First-principles data

ScSiTe3 [R-3, No. 148] by HSE06+D3 -> Raman scattering efficiency of the strongest peak above 50 cm⁻¹ (HSE06) 6212.8 10⁻⁹ per cm and steradian, HSE06 differential Raman cross section per unit volume summed over all non-LO lines above 50 cm⁻¹ 16761.7 10⁻⁹ per cm and steradian, area of the dominant Raman line normalised to that of the whole spectrum, from the HSE06 hybrid functional 37 %, ω_max(Γ) in HSE06 without LO-TO splitting 535 cm^-1
ThCr2Si2-type BaZn2P2 by HSE06 -> Raman scattering efficiency of the strongest peak above 50 cm⁻¹ (HSE06) 2349.6 10⁻⁹ per cm and steradian, HSE06 differential Raman cross section per unit volume summed over all non-LO lines above 50 cm⁻¹ 6060.0 10⁻⁹ per cm and steradian, area of the dominant Raman line normalised to that of the whole spectrum, from the HSE06 hybrid functional 39 %, ω_max(Γ) in HSE06 without LO-TO splitting 303 cm^-1
tellurium(IV) oxide [P2_12_12_1, No. 19] by HSE06 -> Raman scattering efficiency of the strongest peak above 50 cm⁻¹ (HSE06) 466.4 10⁻⁹ per cm and steradian, HSE06 differential Raman cross section per unit volume summed over all non-LO lines above 50 cm⁻¹ 1630.7 10⁻⁹ per cm and steradian, area of the dominant Raman line normalised to that of the whole spectrum, from the HSE06 hybrid functional 29 %, ω_max(Γ) in HSE06 without LO-TO splitting 843 cm^-1; vs experiment: TeO2 (P41212): highest zone-centre phonon = 786 cm⁻¹ (at 85 K, by Raman scattering, on a single crystal)
magnesium dinitrate [Pa-3, No. 205] by HSE06 -> Raman scattering efficiency of the strongest peak above 50 cm⁻¹ (HSE06) 61.9 10⁻⁹ per cm and steradian, HSE06 differential Raman cross section per unit volume summed over all non-LO lines above 50 cm⁻¹ 258.4 10⁻⁹ per cm and steradian, area of the dominant Raman line normalised to that of the whole spectrum, from the HSE06 hybrid functional 24 %, ω_max(Γ) in HSE06 without LO-TO splitting 1573 cm^-1
perovskite sodium magnesium hydride by HSE06 -> Raman scattering efficiency of the strongest peak above 50 cm⁻¹ (HSE06) 36.9 10⁻⁹ per cm and steradian, HSE06 differential Raman cross section per unit volume summed over all non-LO lines above 50 cm⁻¹ 129.2 10⁻⁹ per cm and steradian, area of the dominant Raman line normalised to that of the whole spectrum, from the HSE06 hybrid functional 29 %, ω_max(Γ) in HSE06 without LO-TO splitting 1485 cm^-1
w-boron monoarsenide by HSE06 -> Raman scattering efficiency of the strongest peak above 50 cm⁻¹ (HSE06) 1104.9 10⁻⁹ per cm and steradian, HSE06 differential Raman cross section per unit volume summed over all non-LO lines above 50 cm⁻¹ 2259.0 10⁻⁹ per cm and steradian, area of the dominant Raman line normalised to that of the whole spectrum, from the HSE06 hybrid functional 49 %, ω_max(Γ) in HSE06 without LO-TO splitting 723 cm^-1; vs experiment: BAs (zinc blende, F-43m): highest zone-centre phonon = 698 cm⁻¹ (single crystal, 294 K, Raman spectroscopy)
Zn2SiF6 [Pa-3, No. 205] by HSE06 -> Raman scattering efficiency of the strongest peak above 50 cm⁻¹ (HSE06) 59.8 10⁻⁹ per cm and steradian, HSE06 differential Raman cross section per unit volume summed over all non-LO lines above 50 cm⁻¹ 186.6 10⁻⁹ per cm and steradian, area of the dominant Raman line normalised to that of the whole spectrum, from the HSE06 hybrid functional 32 %, ω_max(Γ) in HSE06 without LO-TO splitting 742 cm^-1
Mg2Be2TiN4 [R-3m] by HSE06 -> Raman scattering efficiency of the strongest peak above 50 cm⁻¹ (HSE06) 512.2 10⁻⁹ per cm and steradian, HSE06 differential Raman cross section per unit volume summed over all non-LO lines above 50 cm⁻¹ 1633.9 10⁻⁹ per cm and steradian, area of the dominant Raman line normalised to that of the whole spectrum, from the HSE06 hybrid functional 31 %, ω_max(Γ) in HSE06 without LO-TO splitting 921 cm^-1
CaLaH3F2 [P-4m2, No. 115] by HSE06 -> Raman scattering efficiency of the strongest peak above 50 cm⁻¹ (HSE06) 147.0 10⁻⁹ per cm and steradian, HSE06 differential Raman cross section per unit volume summed over all non-LO lines above 50 cm⁻¹ 615.3 10⁻⁹ per cm and steradian, area of the dominant Raman line normalised to that of the whole spectrum, from the HSE06 hybrid functional 24 %, ω_max(Γ) in HSE06 without LO-TO splitting 1047 cm^-1
LiBaIrF6 [F-43m, No. 216] by HSE06 -> Raman scattering efficiency of the strongest peak above 50 cm⁻¹ (HSE06) 30.7 10⁻⁹ per cm and steradian, HSE06 differential Raman cross section per unit volume summed over all non-LO lines above 50 cm⁻¹ 99.1 10⁻⁹ per cm and steradian, area of the dominant Raman line normalised to that of the whole spectrum, from the HSE06 hybrid functional 31 %, ω_max(Γ) in HSE06 without LO-TO splitting 588 cm^-1